| Formula | Space group | Theory | Remark | Result | experimental value |
|---|---|---|---|---|---|
| Fr2SnAs2S6 | P-3m1 | HSE | - | calculated least direct gap 1.20 eV; calculated band gap with spin-orbit coupling 1.20 eV; calculated least direct gap with spin-orbit coupling 1.20 eV | - |
| triclinic BaAg$_{2}$PuCl$_{8}$ | P$\bar{1}$ | HSE | - | calculated least direct gap 1.28 eV | - |
| RbTbTe2 | R-3m | HSE | 4f levels left out | calculated least direct gap 2.91 eV; calculated band gap with spin-orbit coupling 1.63 eV; calculated least direct gap with spin-orbit coupling 2.59 eV | - |
| Fe2ScCl8 | Cm | HSE | - | calculated least direct gap 1.58 eV | - |
| Rb2CuBr3 | Pnma | HSE | - | calculated least direct gap 3.66 eV; calculated band gap with spin-orbit coupling 3.64 eV | - |
| C20H5F5 | P-1 | r2SCAN+rVV10 | - | calculated least direct gap 2.02 eV | - |
| trigonal Cm$_{2}$GeCl$_{2}$ | P$\bar{3}$m1 | HSE | - | calculated least direct gap 0.54 eV; calculated band gap with spin-orbit coupling 0.47 eV | - |
| orthorhombic CsSi$_{3}$O$_{6}$(OH) | P2$_{1}$2$_{1}$2$_{1}$ | HSE | - | calculated least direct gap 6.67 eV; calculated band gap with spin-orbit coupling 6.64 eV | - |
| monoclinic CaAl$_{2}$Si$_{3}$O$_{10}$·3H$_{2}$O | Cc | r²SCAN | - | calculated least direct gap 5.77 eV | - |
| tetragonal HoAgS$_{2}$ | P4$_{3}$2$_{1}$2 | HSE | 4f levels left out | calculated least direct gap 2.64 eV | - |
| Ca2AlO3Cl | P4/nmm | HSE | - | calculated least direct gap 6.58 eV; calculated band gap with spin-orbit coupling 5.67 eV | - |
| triclinic KS$_{2}$F$_{9}$ | P$\bar{1}$ | HSE | - | calculated least direct gap 5.59 eV; calculated band gap with spin-orbit coupling 5.57 eV | - |
| orthorhombic CuCoF$_{7}$ | Imma | HSE | - | calculated least direct gap 2.63 eV | - |
| monoclinic SrBSe$_{3}$ | P2$_{1}$/c | HSE | - | calculated least direct gap 1.97 eV; calculated band gap with spin-orbit coupling 1.96 eV | - |
| Cu4GeP8 | I41/a | r²SCAN | - | calculated least direct gap 1.57 eV | - |
| zinc blende aluminum phosphide | F$\bar{4}$3m | HSE | - | calculated least direct gap 4.15 eV; calculated band gap with spin-orbit coupling 2.27 eV | smallest direct gap 3.62 eV, band gap 2.5 eV |